Calculated properties

PET-OMAD-S (machine-learned potential) run on Zn3Cu2Au4 [C2/m, #12], (001)-oriented surface, thickness t = 11.8 Å finished: E_surf = 0.97 J/m²
M08-SO run on CCdTS (Cu2CdSnS4) [Fmm2, #42] finished: calculated band gap = 3.37 eV [lab value: Cu2CdSnS4 (I-42m): band gap 1.37 eV]
r2SCAN run on B2 CoFe [Pm-3m], Zn substituting for Fe, 1 in 16 finished: unit-cell parameter a = 2.838 Å, mean dopant-site bond length (CN = 8) = 2.500 Å, ΔV/V (per-atom volumes) = -0.027 %
SCAN+rVV10 run on Mo2Pd3 [I4/mmm], (110) surface, 7.7 Å film finished: mean density of states in a window of roughly ±0.2 eV centred on EF = 0.869 states/eV per atom
r2SCAN run on Al3CuPd2 [P-3m1, #164], (11-20)-oriented surface, thickness t = 6.4 Å finished: E_surf = 1.32 J/m²
PBEsol run on ferropseudobrookite (iron dititanate), (001)-oriented surface, thickness t = 5.0 Å finished: largest atomic spin magnetic moment = 3.368 μB
SCAN run on YbIr2 [Fd-3m] finished: formation enthalpy = -0.81 eV atom⁻¹
r2SCAN run on CsNaTlBi [R3m] finished: unit-cell parameter a = 5.312 Å, c = 20.70 Å
TM run on Rh2HgPdO6 [Cmmm, #65] finished: mean density of states in a window of roughly ±0.4 eV centred on EF = 0.651 states/eV per atom
r2SCAN run on Sc4Y5Mg [P4/mmm, #123], (101)-oriented surface, thickness t = 10.2 Å finished: calculated band gap = 0.00 eV
HSEsol run on In4GaN5 [Imm2], (100) surface, 3.4 Å film finished: calculated minimum direct band gap = 2.473 eV [lab value: Ga0.2In0.8N (alloy, P63mc): band gap 0.98 eV (film, 10 K, photoluminescence)]
LDA run on Ru2RhCo2Al5 [Pm] (remark: doubtful: it includes the strain energy of another functional's geometry) finished: Ru3Co2Al5–Rh3Co2Al5 mixing energy (P2/m endmembers as reference) = -17.48 meV per atom
MACE-MPA-0 (machine-learned potential) run on BiSr8Sb2AsBr4 [Pm, #6] finished: average volume per atom = 37.3 A^3/atom
PBEsol run on ZnLa2BaO5 [I4/mcm, #140], gold-on-zinc substitution, 1 out of 4 finished: net magnetic moment of the simulation cell (spin only) = 1 μB, largest atomic spin magnetic moment = 0.227 μB
HSE06 run on SrMg2InSn [I4mm], (100) surface, 9.3 Å film (remark: doubtful: the k-mesh, or the interpolation on it, may be too coarse) finished: WF = 3.47 eV
r²SCAN+rVV10 run on cubic ZrFeF6, neutral iron vacancy, 32-atom simulation cell (remark: doubtful: the run may have ended in a false, metastable or unconverged electronic or spin state) finished: mean density of states in a window of roughly ±0.4 eV centred on EF = 0.277 states/eV per atom, spin polarization near the Fermi level = -100 %
PBEsol run on GaRh4Ir2Mo [P4/mmm, #123] finished: polycrystalline transverse sound velocity = 3.217 km/s, θD from the mean sound velocity = 444.7 K
MS-PBEl run on Pd2Y3 [P4/mbm, #127], (100)-oriented surface, thickness t = 15.4 Å finished: mean density of states in a window of roughly ±0.2 eV centred on EF = 0.948 states/eV per atom
r²SCAN+D3(BJ)-ATM run on ZrPd2Sb [P63/mmc], As substituting for Sb, 1 in 8 finished: mean density of states in a window of roughly ±0.4 eV centred on EF = 0.515 states/eV per atom
HSE06 run on Ir4Zn3Si [I4/mmm], In substituting for Zn (14-fold site), 1 in 12 finished: mean density of states in a window of roughly ±0.4 eV centred on EF = 0.191 states/eV per atom
r2SCAN run on Al4HgZnPt10 [Immm, #71] finished: mean density of states in a window of roughly ±0.4 eV centred on EF = 0.205 states/eV per atom, Pt5ZnAl2–Pt5HgAl2 mixing energy (Cmmm endmembers as reference) = 8.515 meV per atom
RS-DDH run on InCaClBr2 [Cmcm, #63], neutral chlorine vacancy, 30-atom simulation cell finished: calculated max. energy gap near EF = 2.108 eV, calculated energy of the lowest unoccupied state relative to the highest occupied state = 1.887 eV, net magnetic moment of the simulation cell (spin only) = 1 μB, largest atomic spin magnetic moment = 0.107 μB
HSE06 run on AlZnPd2Sr [I-4m2, #119], (100)-oriented surface, thickness t = 4.2 Å finished: calculated band gap = 0.00 eV
r2SCAN run on Ga2In6Sr [P4/mmm, #123], aluminum-on-gallium substitution, 1 out of 8 finished: mean density of states in a window of roughly ±0.4 eV centred on EF = 0.412 states/eV per atom
r²SCAN+SOC run on Ti3Se4 [P63/m, #176], gallium-on-titanium substitution, 16.7% Ga doping finished: mean density of states in a window of roughly ±0.4 eV centred on EF = 0.609 states/eV per atom
HISS run on Pd2Ti [I4/mmm, #139], (001)-oriented surface, thickness t = 8.6 Å finished: WF = 4.71 eV
PET-OMAD-S (machine-learned potential) run on Bi2Sr4Sb [I-42d, #122], silicon-on-antimony substitution, 1 out of 4 finished: substitution energy = 2.37 eV
HSE06 run on SnTi17 [Pmmm, #47], middle dopant–dopant configuration finished: mean density of states in a window of roughly ±0.4 eV centred on EF = 0.627 states/eV per atom
mBEEF run on Fe5Cr4 [I4/mmm, #139], (110)-oriented surface, thickness t = 11.8 Å finished: WF = 4.81 eV
HSE06 run on Si7C5Ge2 [Imm2, #44], phosphorus-on-germanium substitution, 1 out of 4 finished: mean density of states in a window of roughly ±0.4 eV centred on EF = 0.070 states/eV per atom
HSE06 run on InCu5Au6, thin (001)-oriented layer, ≈13-Å-thick layer, film plane {110} in the underlying cubic frame, outermost Au exchanged for Ni finished: mean density of states in a window of roughly ±0.2 eV centred on EF = 0.305 states/eV per atom
MS-B86bl run on SnHf2S5Se, neutral selenium on the sulfur site (site 2 of 5) in a sheet, relative to the pure elements, supercell of 27 atoms (remark: doubtful: it includes the strain energy of another functional's geometry) finished: formation energy = 0.13 eV